Simulation summary

r2SCAN run on CoCO₃ (R3̄c), +3% uniaxial strain along [0001], other dimensions held finished: calculated band gap = 1.6 eV
PBE run on Mg₂SnGeO₆ (R3) finished: ρ = 5.173 g/cc, average nearest-neighbor distance = 1.974 Å, lattice constant a = 5.181 Å, c-axis length = 13.92 Å, average of the 6 shortest interatomic distances from the Sn site = 2.111 Å
r²SCAN+D4 run on Bi₂Se (P3̄m1) finished: mean density of states in a window of roughly ±0.4 eV centred on E_F = 0.463 states/eV per atom
SevenNet-0 (machine-learned potential) run on SnGeSi₆ (R3m), +3.6% biaxial strain in the (0001) plane, other dimensions held (remark: without LO-TO splitting) finished: highest optical phonon frequency at Γ = 394 cm-1
SevenNet-l3i5+D3(BJ) (machine-learned potential) run on h-ScN finished: average volume per atom = 13 Å³/atom; vs lab value: ScN (Fm-3m): volume = 11.46 Å³/atom (diffraction)
SevenNet-0 (machine-learned potential) run on TiMoCN (Cm), -3.6% biaxial strain in the (001) plane finished: ΔE vs. the undeformed cell = 30.31 meV per atom, mean in-plane stress (negative in compression) = -12.22 GPa
PET-MAD-S 1.6+D3(BJ) (machine-learned potential) run on Ga₂SeS (P6̄m2), -2.4% uniaxial strain along [11-20], other dimensions held finished: ΔE vs. the undeformed cell = 4.862 meV per atom, uniaxial stress (+ tensile, − compressive) = -2.909 GPa
SevenNet-0 (machine-learned potential) run on Ge2STe (Cm), +2.4% uniaxial strain along [100], other dimensions held (remark: doubtful: it relaxed to a cell whose proportions differ from the given one's by over 8%) finished: ΔE vs. the undeformed cell = 1.542 meV per atom, uniaxial stress (+ tensile, − compressive) = 0.686 GPa
r2SCAN run on ZnCd2Hg3S3Te3 (Cm) finished: minimum first-shell coordination distance d_min of Te = 2.615 Å, longest Te–neighbour distance in the first coordination sphere = 2.829 Å
PET-MAD-S 1.6+D3(BJ) (machine-learned potential) run on In₂PAs (P4̄m2), +0.8% biaxial strain in the (110) plane (remark: without LO-TO splitting) finished: highest optical phonon frequency at Γ = 297 cm-1
MACE-MPA-0+D3(BJ) (machine-learned potential) run on Ge₃HfO₈ (C2/m) finished: average volume per atom = 10 Å³/atom
PBE run on ZrTiSi₂ (Pmc2₁) (remark: doubtful: it includes the strain energy of another functional's geometry) finished: E_f = -0.8 eV per atom
PBE+D3(BJ) run on K2PbSnO3 (C2) finished: harmonic average of the effective mass of holes over crystal directions = 0.239 mₑ
SevenNet-l3i5 (machine-learned potential) run on alpha-quartz SiO2 (P3221) finished: average volume per atom = 13 Å³/atom; vs lab value: volume = 12.57 Å³/atom (diffraction)
LDA run on Pb₂ZrNbO₆ (P4/mmm), at 8 GPa finished: mean density of states in a window of roughly ±0.2 eV centred on E_F = 0.400 states/eV per atom
SevenNet-0 (machine-learned potential) run on Zr6Au2Cu (C2/m) (remark: without LO-TO splitting) finished: highest optical phonon frequency at Γ = 193 cm-1
r2SCAN run on Pb₂Cd₃ZnSe₆ (P4/mmm), at 1.5 GPa finished: lattice constant a = 4.129 Å, c-axis length = 16.93 Å, ρ = 7.426 g/cc, average nearest-neighbor distance = 2.752 Å, minimum first-shell coordination distance d_min of Pb = 2.920 Å, longest Pb–neighbour distance in the first coordination sphere = 2.990 Å
rVV10 run on MoAsF (R3m), +1.5% uniaxial strain along [1-100] (remark: doubtful) finished: electron effective mass = 1.07 mₑ
r2SCAN run on Hf₃S₄Se₂, two-dimensional structure, -1.5% biaxial strain in its plane (remark: doubtful) finished: electron effective mass = 0.40 mₑ
PBE run on eitelite Na₂MgC₂O₆, at 7.5 GPa finished: ε_s = 6
PBEsol run on Mg2HgIn2Pb (Pm), -3% biaxial strain in the (010) plane, other dimensions held (remark: doubtful) finished: ΔE vs. the undeformed cell = 15.47 meV per atom
rev-vdW-DF2 run on VZrCN (R3m) finished: mean density of states in a window of roughly ±0.2 eV centred on E_F = 0.455 states/eV per atom, mean Fermi velocity ⟨v_F⟩ = 3.954 10⁵ m/s
PBE+U run on CdCrO₃ (Pnma) finished: magnetic moment = 0.4 Bohr magnetons per atom
PET-OMat-S (machine-learned potential) run on baddeleyite-type TaNO, -0.8% biaxial strain in the (010) plane finished: ΔE vs. the undeformed cell = 1.944 meV per atom, mean in-plane stress (negative in compression) = -3.558 GPa